| Formula | Symmetry | System | Theory | Remark | Mean atomic volume [Å^3/atom] | expt. |
|---|---|---|---|---|---|---|
| Ca3Fe2O6 | R-3c | - | MACE-MPA-0 (machine-learned potential) | - | 12.3 | - |
| AlBAs₂ | #8 | - | PET-OMAD-S (machine-learned potential) | - | 18.1 | - |
| CaYSe₂ | #166 | +3% biaxial strain in the (0001) plane | DFT-r2SCAN | - | 25.6 | - |
| chalcopyrite magnesium silicon phosphide | - | - | r2SCAN+SOC | - | 20.9 | volume = 20.65 Å³/atom (diffraction) |
| BaSiO₃ (barium metasilicate) | #19 | at 3 GPa | DFT-PBEsol | - | 15.1 | - |
| Zr₈Rh₂FeNi | #90 | - | DFT-PBEsol | - | 18.5 | - |
| Fe₇Sn₇F₃₄ | #12 | - | LDA+U | not the ground state | 12.8 | - |
| HfSnVS₆ | #149 | - | rev-vdW-DF2 | - | 20.9 | - |
| B5PN2Sb2 | I-4m2 | - | DFT-PBEsol | - | 11.2 | - |
| Sr₆AlInO₂ | #225 | +1.5% biaxial strain in the (001) plane | DFT-PBEsol | - | 27.4 | - |
| Ni₅Pd | #123 | spins ferromagnetic | DFT-r2SCAN | - | 11.3 | - |
| MgLaAu₂Zn₂ | #12 | - | DFT (LDA) | - | 19.3 | - |
| Sr₃AsClBr₂ | #123 | +0.5% biaxial strain in the (001) plane | DFT-HSE06 | - | 34.5 | - |
| Au₅Al₃ | #65 | - | DFT-PBEsol | - | 16.2 | - |
| MgPdAu₆ | #139 | -2.4% biaxial strain in the (001) plane | DFT-PBEsol | - | 16.4 | - |
| Mg5CuIn | P4/mmm | - | MACE-MPA-0 (machine-learned potential) | - | 21.5 | - |
| zinc blende mercury selenide | #216 | - | DFT-PBEsol | - | 29.0 | volume = 28.15 Å³/atom (diffraction) |
| SrTa4O11 | P6322 | - | DFT-HSE06 | - | 13.1 | volume = 13.05 Å³/atom (295 K, diffraction) |
| Mg₂AlSbN₄ | #31 | +1.5% uniaxial strain along [001] | DFT-HSE06 | - | 12.6 | - |
| TlPtBiO6 | P312 | +1.6% biaxial strain in the (10-10) plane | PET-MAD-S 1.6 (machine-learned potential) | - | 13.4 | - |
| WTi8 | I4/mmm | - | DFT-PBEsol | - | 16.4 | - |
| ScBi₃Sb₂Te₉ | #156 | - | r2SCAN+D3(BJ) | - | 33.4 | - |
| Ni₈GaGe₂ | #71 | - | DFT-PBEsol | - | 11.5 | - |
| Ag2CoAu9 | C2/m | - | MACE-MPA-0 (machine-learned potential) | - | 17.5 | - |
| TaRhNi4 | F-43m | +2% biaxial strain in the (111) plane | DFT-r2SCAN | - | 12.2 | - |
| Mo₂V₂FeCoGa₂ | #115 | - | DFT-PBEsol | - | 13.1 | - |
| Ba2Ni3P3 | Immm | - | MACE-MPA-0 (machine-learned potential) | - | 20.9 | - |
| ZrSnS₂Se₂ | #156 | - | rev-vdW-DF2 | - | 24.2 | - |
| Ga₄Al₄TeSe₇ | #156 | -0.75% biaxial strain in the (0001) plane | rev-vdW-DF2 | - | 25.4 | - |
| Sc2Mn4SiGeC2 | Amm2 | - | CHGNet 0.3.0 (machine-learned potential) | doubtful: it relaxed to a cell whose proportions differ from the given one's by over 8% | 12.8 | - |
| CdBH₅ | #15 | -1% biaxial strain in the (001) plane | DFT-HSE06 | - | 10.3 | - |
| Al₆Se₅S | #156 | at 2 GPa | rev-vdW-DF2 | - | 23.1 | - |